| compound | symmetry | system | method | calculated bandgap energy [eV] | lab value |
|---|---|---|---|---|---|
| Al2 As1 Sb1 | P-4m2 | -2.4% biaxial strain parallel to (001) | HSE06 | 1.4 | - |
| Ag1 Cs1 F6 Hf1 | P312 | +6.75% [1-100]/[11-20] shear strain | HSE06 | 5.4 | - |
| Al3 C1 Hf6 N2 | C2/m | - | HISS | 0.0 | - |
| BeO | P42/mnm | +0.5% uniaxial strain along [001] | HSE06 | 9.1 | unstrained BeO (wurtzite, P63mc): band gap = 10.6 eV |
| gallium orthoniobate | F-43m | - | HSE06 | 6.6 | - |
| zirconium dialuminide | P6/mmm | -1.5% [1-100] uniaxial strain | SCAN | 0.0 | unstrained ZrAl2 (P63/mmc): band gap = 0 eV (a metal, no gap) |
| caesium lead bromide | R-3c | +3% biaxial strain parallel to (0001) | evGW0@r2SCAN | 3.3 | - |
| Cu2GaBS4 | I-42m | - | LDA | 0.7 | - |
| Li1 Nb1 O6 Sc2 | R3 | - | HSE06 | 5.4 | - |
| Ca1 Cu2 O3 | Pmmn | - | HISS | 0.0 | - |
| B2 Co2 Lu1 | Fddd | - | HSE06 | 0.0 | - |
| K6OTe2 | Fm-3m | - | evGW0@PBEsol | 2.6 | - |